rhombohedral Mg₃Ti₅C₂O₄ in R3m, no. 160
functional: DFT-r2SCAN
remark: the magnetic order is undecided
largest atomic moment: 0.20 μB
magnetisation: 0.04 T
size of the spin polarisation at Fermi level: 0.0 %
lead of parallel spins over the best other order: 0.0 meV per magnetic atom

orthorhombic BaTb₂CoO₅ in Immm, no. 71
functional: DFT-r2SCAN
remark: 4f moments left out
largest atomic moment: 2.37 μB
magnetisation: 0.00 T
lead of parallel spins over the best other order: -109 meV per magnetic atom

2H-TaSe2 in P63/mmc
functional: DFT-r2SCAN
largest atomic moment: 0.41 μB
magnetisation: 0.00 T
lead of parallel spins over the best other order: -26 meV per magnetic atom

tetragonal V₃Fe₅H in P4/mmm, no. 123
functional: DFT-r2SCAN
largest atomic moment: 2.83 μB
magnetisation: 1.26 T
size of the spin polarisation at Fermi level: 15 %
lead of parallel spins over the best other order: 76 meV per magnetic atom

monoclinic ScVNi₂P₂ in P2₁/m, no. 11
functional: DFT-r2SCAN
remark: the magnetic order is undecided
largest atomic moment: 1.64 μB
magnetisation: 0.30 T
size of the spin polarisation at Fermi level: 85 %
lead of parallel spins over the best other order: 3.1 meV per magnetic atom

hexagonal YAl₂C₂ in P6₃/mmc, no. 194
functional: DFT-r2SCAN
remark: the magnetic order is undecided
largest atomic moment: 0.20 μB
magnetisation: 0.07 T
size of the spin polarisation at Fermi level: 23 %

tetragonal EuZnCl₄ in I4₁/a, no. 88
functional: r2SCAN+rVV10
remark: the magnetic order is undecided
largest atomic moment: 6.88 μB
magnetisation: 0.56 T
lead of parallel spins over the best other order: 0.0 meV per magnetic atom

NbMoTe2I2 in Imm2
functional: r2SCAN+rVV10
largest atomic moment: 0.45 μB
magnetisation: 0.00 T
lead of parallel spins over the best other order: -1 meV per magnetic atom

cubic LiSr₂CoH₆ in Fm3̄m, no. 225
functional: r2SCAN+rVV10
largest atomic moment: 1.50 μB
magnetisation: 0.00 T
lead of parallel spins over the best other order: -49 meV per magnetic atom

cubic Yb₄Rh₇Ge₆ in Im3̄m, no. 229
functional: DFT-r2SCAN
remark: the magnetic order is undecided
largest atomic moment: 0.38 μB
magnetisation: 0.06 T
size of the spin polarisation at Fermi level: 73 %
lead of parallel spins over the best other order: 1 meV per magnetic atom

tetragonal CaPt₂O₄ in P4₂/mmc, no. 131
functional: DFT-r2SCAN
remark: the magnetic order is undecided
largest atomic moment: 0.10 μB
magnetisation: 0.07 T
size of the spin polarisation at Fermi level: 26 %
lead of parallel spins over the best other order: 2 meV per magnetic atom

rhombohedral ScMgRh₄Pb₂ in R3̄m, no. 166
functional: DFT-r2SCAN
largest atomic moment: 0.24 μB
magnetisation: 0.08 T
size of the spin polarisation at Fermi level: 48 %
lead of parallel spins over the best other order: 5.5 meV per magnetic atom

orthorhombic Pa₃Mo₃Ga₈ in Immm, no. 71
functional: DFT-r2SCAN
largest atomic moment: 0.86 μB
magnetisation: 0.00 T
size of the spin polarisation at Fermi level: 0.0 %
lead of parallel spins over the best other order: -6.8 meV per magnetic atom

EuYbSnCl6 in P-6
functional: r2SCAN+rVV10
remark: the magnetic order is undecided
largest atomic moment: 6.87 μB
magnetisation: 0.39 T
lead of parallel spins over the best other order: 0.0 meV per magnetic atom

SrRu2O6 in P-31m
functional: DFT-r2SCAN
largest atomic moment: 1.41 μB
magnetisation: 0.00 T
lead of parallel spins over the best other order: -207 meV per magnetic atom
lab value: ordered moment 1.471 μB (for Ru, 20 K, neutron powder diffraction)

tetragonal LuMn₂Al in I4/mmm, no. 139
functional: DFT-r2SCAN
largest atomic moment: 3.77 μB
magnetisation: 0.00 T
size of the spin polarisation at Fermi level: 0.0 %
lead of parallel spins over the best other order: -94.1 meV per magnetic atom